| compound | symmetry | theory | result | lab value |
|---|---|---|---|---|
| monoclinic GaNaBr₃ | No. 11 | r²SCAN+rVV10 | hole mass (at 10° from c) 1.5 m_e; hole mass (along b) 8.7 m_e; hole mass (at 10° from the normal to the bc plane) 14 m_e | - |
| rhombohedral Co₂O₃ | No. 148 | r²SCAN+U | nearest neighbours (Co–O) 1.89 Å | - |
| Sc3GaO6 | R-3 | DFT-r2SCAN | gap slope with pressure 19.2 meV/GPa; calculated gap slope with log volume -3.64 eV; calculated least direct gap slope with log volume -3.66 eV; hydrostatic bulk modulus 190 GPa | - |
| orthorhombic Hf₂P | No. 58 | DFT-r2SCAN | bulk modulus 155 GPa | - |
| cubic CoFe₁₂Ge₃ | No. 221 | DFT-r2SCAN | site moments (Co) 2.07 μB; site moments (Ge) -0.06 μB | - |
| tetragonal Co₅Fe₃ | No. 107 | DFT-r2SCAN | electrons per atom (filled shells, Fe 3d) 6.7; band centre from the Fermi level (filled shells, Fe 3d) -3.12 eV; electrons per atom (filled shells, Co 3d) 7.7; band centre from the Fermi level (filled shells, Co 3d) -3.14 eV | - |
| triclinic C₂₀H₁₄N₂ | No. 2 | r²SCAN+rVV10 | energy above hull 304 meV/atom; cohesive energy 5.31 eV/atom; density 1.33 g/cm³ | - |
| MnB4 | Pnnm | DFT-r2SCAN | log moment slope with log volume 1.78; hydrostatic bulk modulus 273 GPa | MnB4 (monoclinic, Peierls-distorted, P21/c): bulk modulus = 254 GPa (synchrotron powder X-ray diffraction in diamond anvil cell) |
| cubic perovskite SrCsF₃ | - | DFT-r2SCAN | bulk modulus 45 GPa | - |
| trigonal Ti₆O₂N | No. 162 | DFT-r2SCAN | interband ε2 (0.5 eV) 31; interband ε2 (0.75 eV) 35; interband ε2 (1 eV) 29; interband ε2 (1.25 eV) 24; interband ε2 (1.5 eV) 22; interband ε2 (2 eV) 21 | - |
| tetragonal CuNiScSi₂ | No. 119 | DFT-r2SCAN | unscreened plasma energy of free electrons 5.26 eV; least unscreened plasma energy over polarisations 4.71 eV; lowest plasmon 17.70 eV; sunlight absorbed by an opaque piece 44 %; daylight through a 10 nm film 33 %; width of hyperbolic range 0.00 eV | - |
| monoclinic CeKSiS₄ | No. 4 | r²SCAN+rVV10 | nearest neighbours (Si–S) 2.10 Å; nearest neighbours (Ce–S) 2.85 Å; nearest neighbours (K–S) 3.23 Å | - |
| rhombohedral ZrMnO₃ | No. 148 | DFT-HSE06 | calculated band gap 4.60 eV | - |
| NiGa2Se4 | P-3m1 | r²SCAN+rVV10 | mean Bader charge (Ni) 0.71 e; mean Bader charge (Ga) 1.04 e; mean Bader charge (Se) -0.70 e | - |
| orthorhombic Ga₉Rh₂Ca₃ | No. 71 | DFT-r2SCAN | plasma frequency 3.45 eV; rms Fermi velocity 4.30 ×10⁵ m/s; resistivity times mean free path 19.5 ×10⁻¹⁶ Ω m²; lowest plasma frequency 2.70 eV; highest plasma frequency 3.90 eV; resistivity times mean free path along best axis 15.8 ×10⁻¹⁶ Ω m² | - |
| Pd3Sb2S2 | I213 | DFT-r2SCAN | states at the Fermi level per eV per atom of its element (Pd 4d) 0.14; states at the Fermi level per eV per atom of its element (Sb 5s) 0.044; states at the Fermi level per eV per atom of its element (Sb 5p) 0.34; states at the Fermi level per eV per atom of its element (S 3p) 0.17 | - |
| monoclinic AuBa₈Ge₂ | No. 12 | DFT-r2SCAN | field gradient Vzz (Ge) 3.08 ×10²¹ V/m²; field gradient's asymmetry (Ge) 0.49; quadrupole coupling size (Ge) 14.6 MHz; highest NQR line (Ge) 2.39 MHz | - |
| monoclinic ZnAg₄ | No. 12 | DFT-r2SCAN | permittivity at 633 nm (ε1) -19; permittivity at 633 nm (ε2) 3.3 | - |
| monoclinic KCO₂N₅ | No. 14 | DFT-r2SCAN | distance to the next valence band 0.00 eV | - |
| KLuP2S6 | P-1 | DFT-HSE06 | calculated least direct gap 3.68 eV; calculated band gap with spin-orbit coupling 3.63 eV | - |
| orthorhombic HfCuNaSeS₂ | No. 63 | r²SCAN shifted to the HSE06 gap | refractive index at long wavelengths 2.72; electronic permittivity 7.42; refractive index at 589 nm 3.05; birefringence at long wavelengths 0.437; birefringence at 589 nm 0.566; onset of direct absorption at 1 per μm 1.28 eV | - |
| ScRh2Cu | P4/mmm | DFT-r2SCAN | volume 14.4 Å³ per atom | - |
| monoclinic Ta₃LaO₉ | No. 11 | DFT-r2SCAN | mean Bader basin volume (La) 18.1 Å³; mean Bader basin volume (Ta) 9.1 Å³; mean Bader basin volume (O) 13.9 Å³ | - |
| YCuP | P-6m2 | DFT-r2SCAN | colour CIELAB (L*) 76; colour CIELAB (a*) -2; colour CIELAB (b*) 6; colour CIELAB (C*) 7 | - |
| Na3LaAc2S6 | C2/m | r²SCAN+rVV10 shifted to the HSE06 gap | refractive index at long wavelengths 2.18; electronic permittivity 4.76; refractive index at 589 nm 2.28; birefringence at long wavelengths 0.105; birefringence at 589 nm 0.122; Abbe number 16 | - |
| pre-perovskite TiPbO₃ | No. 87 | DFT-HSE06 | calculated band gap 3.51 eV | - |
| tetragonal YLa₄S₅ | No. 87 | DFT-r2SCAN | absorption of a small sphere in water (400 to 700 nm) 50 μm²/μm³; absorption of a small sphere in water (700 to 1350 nm) 8.7 μm²/μm³ | - |
| tetragonal Au₃Sm₁₀As₈O₁₀ | No. 87 | DFT-r2SCAN | bulk modulus 93 GPa | - |
| rhombohedral PdRh₂MgSc₄ | No. 166 | DFT-r2SCAN | interband ε2 (0.5 eV) 64; interband ε2 (0.75 eV) 70; interband ε2 (1 eV) 32; interband ε2 (1.25 eV) 16; interband ε2 (1.5 eV) 12; interband ε2 (2 eV) 11 | - |
| orthorhombic CuY₄LiO₈ | No. 65 | DFT-r2SCAN | mean electron effective mass 1.50 electron masses | - |
| tetragonal Al₅Nb₂Zr | No. 139 | DFT-r2SCAN | resistivity times mean free path along worst axis 31.3 ×10⁻¹⁶ Ω m² | - |
| monoclinic FeBaPoO₆ | No. 5 | DFT-HSE06 | sizes of the largest moments within atomic spheres (Fe) 3.33 μB; sizes of the largest moments within atomic spheres (O) 0.12 μB | - |